Computed values

According to r²SCAN+rVV10, MoO3 [P-1] (no spin) has a volume of 13 Å³/atom. Experimentally, MoO3 (Pnma) has a volume of 12.69 Å³/atom (diffraction).
According to PBE+U, the cesium nickel oxide CsNiO2 [I-42d, #122] has a largest atom-resolved magnetic moment of 1.77 μ_B, a μ_0M_s of 0.00 T and a lowest energy among non-FM spin configurations, referenced to FM of -254 meV per magnetic atom.
At the r2SCAN meta-GGA level, lithium osmate [Pnma, #62] shows a volume of 10 Å³/atom.
At the r2SCAN meta-GGA level, the nickel beryllium silicide Ni3BeSi4 [R-3m, #166] shows a volume of 12 Å³/atom.
At the r2SCAN meta-GGA level, the copper nickel oxide Cu2NiO4 [P2/m, #10] shows a volume of 11 Å³/atom.
At the r²SCAN+rVV10 level, InTaS3I [Pc, #7] (remark: the magnetic order is undecided) shows a largest atom-resolved magnetic moment of 0.31 μ_B, a μ_0M_s of 0.05 T and a magnitude of the spin polarisation of the Fermi-level density of states of 57 %.
According to r2SCAN meta-GGA, the lithium copper gold oxide Li2CuAuO4 [Cmme, #67] has a volume of 11 Å³/atom.
At the r2SCAN meta-GGA level, ScZrRh6Be [F-43m] shows an E_f of -0.7 eV atom⁻¹.